Computed values

r2SCAN predicts that Ti2TaCN2 (P63/mmc) has a shear modulus of 205 GPa and a Young's modulus of 502 GPa.
r2SCAN predicts that CdIn3GeN5 (C2221) has a shear modulus of 62 GPa and a Young's modulus of 162 GPa.
r2SCAN+rVV10 gives In2Se3 (Fddd) a shear modulus of 26 GPa and a Young's modulus of 65 GPa.
r2SCAN predicts that inverse spinel Fe2MgO4 (P4122) has a shear modulus of 82 GPa and a Young's modulus of 215 GPa. Measurements on Fe2MgO4 (alloy, Fd-3m) find a shear modulus of 80.1 GPa (ultrasonics at 300 MPa).